Calculated properties

* FeSi-type cobalt monosilicide, (001) surface, film 11.0 angstroms in thickness: PBEsol surface energy 2.3 J/m2
* zinc-blende GaAs (F-43m), neutral As vacancy, 32-atom cell, As-rich: r2SCAN (remark: doubtful: it includes the strain energy of another functional's geometry) formation energy 4.1 eV
* Al1 Ga1 In1 P3 (C2221): PBEsol formation energy -0.4 eV/atom
* Pt2 S1 Se5 Sn1 (Cm): vdW-DF-cx (remark: doubtful: it includes the strain energy of another functional's geometry) formation energy -0.4 eV/atom
* Al1 Ga1 S3 (Cm): HSE06@PBE calculated smallest direct gap 2.366 eV
* Cd4TeS3 (P-43m): PBEsol+D3(BJ) hole mass (harmonic mean over directions) 0.234 m_e, shear modulus (Hill average) 13.75 GPa, Young's modulus (Hill average) 38.30 GPa, energy of mixing from CdTe and CdS in the F-43m structure 28.68 meV/atom, Poisson's ratio (Hill average) 0.393, longitudinal speed of sound in a polycrystal 3.843 km/s
* face-centered cubic ruthenium, (111) surface, film 15.4 angstroms in thickness: PBE surface energy 2.3 J/m2
* Ba1 F2 I2 Sr1 (P21/m): PBEsol calculated smallest direct gap 4.010 eV
* Cs1 K1 Pt4 Se6 (R3m): HSE06 calculated band gap 1.7 eV
* L12 TiCo3 (Pm-3m), (111) surface, 6.1 Å film: PBEsol net magnetic moment 0.8 μB/atom
* TaSnS2Se2 (Pm), sheet, 2 layers: optB86b-vdW density of states within about 0.2 eV of the Fermi level 0.409 states/eV per atom
* cobalt (Fm-3m): PBEsol lattice constant a 3.463 Å, density 9.429 g/cm³, mean distance to the nearest neighbour 2.448 Å, shortest distance between two atoms 2.448 Å; vs lab value: a = 3.552 Å (fcc, 298 K, metastable phase), density 8.8 g/cm³ (fcc, 298 K)
* cadmium sulfide (P63mc), (10-10) surface, film 3.6 angstroms in thickness: HSE06 electron affinity 3.5 eV; vs lab value: CdS (wurtzite, P63mc): electron affinity 4.73 eV
* InGaN2 (R3m), (11-20) surface, 8.5 Å film: PBE calculated smallest direct gap 0.598 eV; vs lab value: In0.5Ga0.5N (alloy, wurtzite, P63mc): band gap 1.75 eV (film, 295 K, optical absorption)
* galena (lead sulfide), (001) surface, film 9.0 angstroms in thickness: r2SCAN+rVV10 surface energy 0.4 J/m2
* Ge3 Si2 Sn1 (P3m1), antimony substituting for germanium (next to 1 Ge and 3 Sn), 1 of 12 replaced: PET-MAD-S 1.6 (machine-learned potential) substitution energy 0.6 eV
* CoPd (R-3m), (11-20) surface, 9.2 Å film: PBEsol work function 4.5 eV
* Al1 Ga1 N1 P1 (R3m), (11-20) surface, film 7.1 angstroms in thickness: MS2 (remark: doubtful: it includes the strain energy of another functional's geometry) surface energy 0.7 J/m2
* Ag2LiCl2Br (P3m1), (11-20) surface, 7.7 Å film: PET-OMat-S (machine-learned potential) surface energy 0.0 J/m2
* S1 Se3 Sn2 (P2/m): LDA formation energy -0.4 eV/atom
* B2 MnV, (110) surface, film 12.1 angstroms in thickness: PBE (remark: doubtful: it includes the strain energy of another functional's geometry) surface energy 3.1 J/m2
* Cu (Fm-3m), (111) surface, 10.3 Å film: PET-MAD-S 1.6 (machine-learned potential) surface energy 1.6 J/m2; vs lab value: Cu (Fm-3m): mean surface energy 1.67 J/m²
* Au2 Mg5 Zn5 (Pm): PBE volume 18 Å³/atom
* InAlNSb (P3m1), neutral In-on-Sb antisite, 36-atom cell, from the pure elements: PBEsol formation energy 0.6 eV